Computed values

| crystal | symmetry | measured | theory | theoretical band gap energy Eg from DD-RSH-CAM [eV] |
|---|---|---|---|---|
| SnP2S6 | R3 | band gap 2.3 eV (layered rhombohedral R3, single crystal, UV-Vis-NIR transmission) | DD-RSH-CAM | 2.68 |
| SrCaNF | Pmmn | - | DD-RSH-CAM | 3.49 |
| BaAlGeN3 | P21 | - | DD-RSH-CAM | 4.65 |
| beta-Ge3N4 | P63/m | - | DD-RSH-CAM | 4.47 |
| Cs7MgTe5F23 | P-1 | - | DD-RSH-CAM | 4.93 |
| SrCa(O2)2 | C2 | - | DD-RSH-CAM | 7.73 |
| SrBON | P-1 | - | DD-RSH-CAM | 5.96 |